formula & symmetry & theory & bulk modulus [GPa] & experiment \\
\hline
ordered In0.25Sc0.5Al0.25N & P3m1 & GGA-PBE & 144 & - \\
rock-salt ScN & Fm-3m & PET-OMat-S (machine-learned potential) & 196 & bulk modulus 221 GPa (powder, synchrotron XRD in a diamond anvil cell to 53.9 GPa) \\